When rhombohedral MoY6O12 (R-3) (uniaxially strained by +1.5% along [11-20]) is calculated with HSEsol, the computed smallest direct gap is 3.678 eV. When monoclinic Sr2Sb2O2S3 (C2/m) (under biaxial strain of +2.4% in the (001) plane) is calculated with LDA, the computed smallest direct gap is 1.031 eV. Measurements on unstrained Sr2Sb2O2S3 (P21/c) find a band gap of 2.44 eV (powder, diffuse reflectance). When rhombohedral AuBa2P (R3m) is calculated with GW (G0W0 from r²SCAN), the computed smallest direct gap is 1.454 eV. When rhombohedral BiAlCdTe (R3m) is calculated with HSE06, the computed smallest direct gap is 0.579 eV. When trigonal ordered ZnS0.25Se0.25Te0.5 (P3m1) is calculated with r2SCAN, the computed smallest direct gap is 0.965 eV. When Sr2H4SeS3 (Cm) (-1% uniaxial strain along [001]) is calculated with PBE0, the computed smallest direct gap is 5.247 eV. When tetragonal Na2TeO4 (I4/mmm) is calculated with HSE06, the computed smallest direct gap is 3.908 eV. We ran HSE06 on orthorhombic ordered Ga0.6Al0.4P0.6As0.4 (Imm2) (lattice fixed to that of In3Al2P3As2) and found that its computed smallest direct gap is 1.396 eV. We ran evGW@r²SCAN on Al4As3Bi (P-43m) (on the lattice of Ga4As3Bi) and found that its computed smallest direct gap is 1.276 eV. When tetragonal SnZnCu2S4 (I-4) (uniaxially strained by -1.5% along [001]) is calculated with PBEsol+D3(BJ), the computed smallest direct gap is 0.190 eV. We ran DD-r²SCANH on tetragonal Cd2InTlF4Cl2 (I4mm) (at p = 4 GPa) and found that its computed smallest direct gap is 4.257 eV. When orthorhombic TaLaO4 (uniaxially strained by +1% along [010]) is calculated with r²SCAN+D3(BJ), the computed smallest direct gap is 4.029 eV. When tetragonal Li7O2Cl3 (I4/mmm) (lattice fixed to that of Li7O2Br3) is calculated with PBEsol, the computed smallest direct gap is 4.812 eV. When triclinic Cd6S2Te3Se (P1) (lattice fixed to that of Hg6S2Te3Se) is calculated with r2SCAN, the computed smallest direct gap is 0.991 eV. We ran M08-HX on Ca3STe2 (P-3m1) and found that its computed smallest direct gap is 5.218 eV. We ran DD-RSH-CAM on tetragonal ZnSr2Te2F2 (P-4m2) (under biaxial strain of +3.6% in the (100) plane) and found that its computed smallest direct gap is 2.682 eV.